First-principles data

At the DFT (r2SCAN) level, Ti4Zn3Al (Pmmm) shows a density ρ of 5.53 g/cm3, an E_hull (compound itself excluded from the hull) of -1 meV/atom, an E_coh of 3.65 eV per atom and a D(EF) of 0.46 per eV per atom.
According to DFT (r2SCAN), monoclinic Sc₆C₂O₃ (#12) has a bulk elastic modulus of 151 GPa.
At the DFT (r2SCAN) level, orthorhombic Ti₃O₃N₂ (#63) shows a density ρ of 3.99 g/cm3, an E_hull (compound itself excluded from the hull) of 14 meV/atom and an E_coh of 6.62 eV per atom.
At the PBEsol, from the optical spectrum level, orthorhombic niobium tungsten boride (NbWB) (#63) (wavelength: 555, thickness: 200) shows a Drude plasma energy ħω_p of 4.51 eV.
According to DFT (r2SCAN), the (0001) hexagonal Hf-Mo-Co compound Hf₉Mo₄Co surface (#194) (non-spin-polarized) has a vacuum work function of 3.2 eV.
At the r²SCAN+rVV10 level, tetragonal Hg₂CdTeSe₂ (#119) shows a volume of 31 Å3/atom.
At the optB86b-vdW level, MoPd4 (R-3m) shows a calculated VBM–CBM gap of 0.0 eV.
At the DFT (r2SCAN) level, orthorhombic La-Ag-Ga compound LaAg₄Ga₂ (#65) shows a bulk elastic modulus of 86 GPa.
According to DFT (r2SCAN), a (001) slab of orthorhombic sodium yttrium oxide (Na₅YO₄) (#61) has a γ_surf of 0.7 J/m^2.
According to DFT (r2SCAN), tetragonal lithium copper gallium sulfide (LiCuGa₂S₄) (#82) has a shear modulus of 31 GPa and a Young's modulus of 81 GPa.
According to r²SCAN+DMFT at 600 K with a fixed double counting, tetragonal Fe-Ni compound Fe₃Ni₂ (#123) has a change in resistivity ρ on lowering the assumed scattering rate from Γ to Γ/10 of 8 %, a paramagnetic PF (DMFT, 600 K) of 0.2 μW/(cm K²) and a paramagnetic-state electron thermal conductivity at 600 K from dynamical mean-field theory of 18.8 W/m-K.
At the linear response in r²SCAN level, rhombohedral palladium selenide (Pd₃Se₂) (#155) shows an electron-phonon coupling constant λ of 0.25.
According to hybrid DFT (HSE06), GaAlN2 (P3m1) has a calculated smallest direct gap of 4.24 eV, a density ρ of 4.76 g/cm3 and an E_hull (compound itself excluded from the hull) of 8 meV/atom.
At the DFT (r2SCAN) level, cubic titanium vanadium oxide (TiV₂O₇) (#205) shows a static dielectric constant κ of 45.
According to DFT (r2SCAN), rhombohedral lithium palladium oxide (Li₈PdO₆) (#148) has a calculated VBM–CBM gap of 2.1 eV.
According to hybrid DFT (HSE06), orthorhombic Cu₂CdSiTe₂S₂ (#42) has a volume of 24 Å3/atom.
According to phonons at Γ and the response to a field (r²SCAN), rhombohedral ScGa(BO₃)₂ (#148) has an εs (AMSET input) of 11.7 and an effective polar optical phonon energy of 74 meV.
According to DFT (r2SCAN), Al2MoO6 (P42/mnm) has a BTE-calculated LTC along the a axis at 600 K using r2SCAN of 5.80 W/m-K, a κph(600 K) parallel to b from the Peierls–Boltzmann equation at the r²SCAN level of 5.80 W/m-K, a lattice thermal conductivity along the c axis at 600 K (BTE, r2SCAN) of 5.04 W/m-K, a phonon MFP at 50% of cumulative κL at 600 K from the Boltzmann transport equation with r2SCAN of 11.1 nm, a lattice contribution to the thermal conductivity at 600 K (directional average, single isotope per element, r2SCAN + BTE) of 5.59 W/m-K and a 4-phonon to total scattering rate ratio for heat-carrying modes (phonon BTE, r2SCAN, 600 K) of 8.9 %.
At the r²SCAN+rVV10 level, orthorhombic Hg₃Te₂S (#44) shows a shear modulus of 13 GPa and a Young's modulus of 36 GPa.
According to r²SCAN, from the Fermi surface, Ag3GeS4 (I-42m) has an average plasma frequency of 2.18 eV.
At the DFT (r2SCAN) level, tetragonal Sc-Ni-Sn compound Sc₂Ni₂Sn (#127) shows a volume of 17 Å3/atom. Experimentally, Sc2Ni2Sn (P4/mbm) has a volume of 17.00 Å³/atom (diffraction).
According to DFT (r2SCAN), rhombohedral Sc₂SiS (#166) has a shear modulus of 48 GPa and a Young's modulus of 122 GPa.
According to r²SCAN+U+rVV10 with the gap of HSE06, with independent particles, orthorhombic Li₂Mn₂Si₂O₇ (#40) has a film extinction coefficient at 248 nm of 0.01 and a film refractive index at 248 nm of 1.85.
According to r²SCAN+U, monoclinic lanthanum nickel zirconium oxide (La₂NiZrO₆) (#14) has a density ρ of 6.60 g/cm3 and an E_hull (compound itself excluded from the hull) of 14 meV/atom.